Simulation summary

| crystal | space group | case | theory | remark | result | measured |
|---|---|---|---|---|---|---|
| Li₅Ni₅O₁₂Sn₂ | C2 | - | r2SCAN+U | - | theoretical band gap E_g 0.71 eV | - |
| Al10Si2O19 | Pm | - | r2SCAN+rVV10 | - | lattice thermal conductivity along the a axis at 300 K from the Boltzmann transport equation with r2SCAN 7.62 W m⁻¹ K⁻¹; lattice thermal conductivity along the b axis at 300 K (BTE, r2SCAN) 34.06 W m⁻¹ K⁻¹; lattice thermal conductivity along the c axis at 300 K (BTE, r2SCAN) 7.15 W m⁻¹ K⁻¹; Λ_50 at 300 K (phonon BTE, r2SCAN) 27.2 nm; average LTC at 300 K excluding isotope scattering, from r2SCAN Boltzmann transport calculations 16.32 W m⁻¹ K⁻¹; r2SCAN BTE 4ph share of heat-carrying phonon scattering at T = 300 K 7.8 % | - |
| InNaS₂ | R3̄m | - | r2SCAN | - | volume 21.0 Å³/atom | volume = 20.76 Å³/atom (diffraction) |
| As₃Ba₂U | C2/m | - | Meep, on r2SCAN with the gap of HSE06 | - | 193 nm extinction ratio as a wire-grid polarizer 26.7 dB; wire-grid transmittance T at λ = 193 nm 28 % | - |
| Co₃Fe₄ | R3̄m | - | r2SCAN | - | volume 11.4 Å³/atom | - |
| GeO₈Ti₃ | C222 | - | HSE06 | - | κ_L along the highest-κ_L direction (BTE, HSE06, 300 K) 13.24 W m⁻¹ K⁻¹ | - |
| chalcopyrite lithium aluminum telluride | - | - | r2SCAN+rVV10 | - | theoretical minimum direct band gap 2.67 eV | - |
| Ba₃GaN₃(101̄2) | P6₃/m | - | r2SCAN | - | surface energy γ 0.48 J m⁻² | - |
| Pr5Ir2O12 | C2/m | - | r2SCAN | 4f moments left out | magnetic moment 0.00 μ_B/atom | - |
| MgSe₅Zn₄ | I4̄ | temperature: 600, bands: hse06, carriers: electrons, doping: 19 | AMSET without the carriers' screening of phonons (r2SCAN's bands fitted to HSE06's, with spin-orbit coupling) | - | n-type carrier mobility at 600 K computed with AMSET 120 cm2/V·s; AMSET electron mobility along the second-best axis at 600 K 120 cm2/V·s; POP share of the total electron scattering rate at 600 K (pure crystal) 97 %; intrinsic electron–polar-phonon scattering rate at 600 K 85.0 per ps; μ_n from AMSET at 600 K and 10¹⁹ electrons/cm³ 90 cm2/V·s; electrical conductivity at an electron concentration of 10¹⁹ cm⁻³ and 600 K (AMSET) 144 S/cm | - |
| Ba₂Hg₃Sn | Cm | - | r2SCAN+rVV10 | - | B_0 38 GPa | - |
| Ag₂Au₈In | C2/m | - | phonons alone in r2SCAN, at 300 K | - | electron MFP at 300 K from r²SCAN 17.1 nm | - |
| Cs2Li3GaO4 | Ibam | - | r2SCAN | - | optical permittivity ε_opt 3.22; minimum optical phonon frequency at q = 0 49 cm^-1; highest zone-centre phonon wavenumber with the longitudinal-optical (LO) correction 647 cm^-1 | - |
| LiH (lithium hydride) | Fm3̄m | - | HSE06 | - | theoretical band gap E_g 3.97 eV | - |
| O₆PdSrTe | P312 | - | DD-r2SCANH with spin-orbit coupling | - | theoretical band gap E_g 4.30 eV | - |
| Ca2ZrO4 | Pbam | - | r2SCAN | - | high-frequency dielectric constant ε_∞ (r2SCAN) 3.83 | - |